SnGe2C (space group R3m)
functional: PET-OMat-S (machine-learned potential)
G_Hill: 47.84 GPa
Young's modulus (Voigt–Reuss–Hill average): 118.9 GPa
stiffness matrix element C11: 152.0 GPa
stiffness matrix element C12: 45.73 GPa
stiffness matrix element C13: 30.82 GPa
stiffness matrix element C33: 175.1 GPa

HgK₂Te₂ (space group #139)
functional: r²SCAN+D3(BJ)
average volume per atom: 44.7 A^3/atom

GeMg₄O₈Sn (space group #216)
functional: r2SCAN
lowest optical phonon frequency at Γ (imaginary shown as negative): 163.5 1/cm
average electronic part of the relative permittivity: 3.321
static refractive index n(0) averaged over directions: 1.822
ne − no: 0.000

irarsite (AsIrS) (space group #198)
functional: LDA
calculated direct gap Eg,dir: 2.028 eV

TaNbPt2S6Se2 (space group Cm), -1.5% biaxial strain in the (001) plane
functional: LDA
DOS near EF (about ±0.4 eV): 0.409 states/eV per atom

S₄Te₃Zn₇ (space group #160)
functional: Stillinger-Weber (force field)
remark: without LO-TO splitting
highest Γ-point phonon frequency: 440 1/cm

Y2SSe2 (space group C2/m)
functional: PET-MAD-S 1.6 (machine-learned potential)
bulk modulus K: 45 GPa

Se₃SiZn (space group #148)
functional: rev-vdW-DF2
CBM effective mass: 0.08 m₀

AsCa₂MgN (space group #123)
functional: vdW-DF
average volume per atom: 20.3 A^3/atom

Pt₅Rh (space group #12), +3.6% uniaxial strain along [100], other dimensions held
functional: PBEsol
lowest optical phonon frequency at Γ (imaginary shown as negative): 79.45 1/cm

BaLa₂S₄ (space group #227)
functional: PBEsol
CBM effective mass: 0.64 m₀

3R-MoSSe (space group #160), +0.75% biaxial strain in the (0001) plane
functional: r²SCAN+D3(BJ)
calculated E_gap: 0.86 eV
expt.: MoSSe (P3m1): optical gap = 1.68 eV (film, 1 layer, photoluminescence)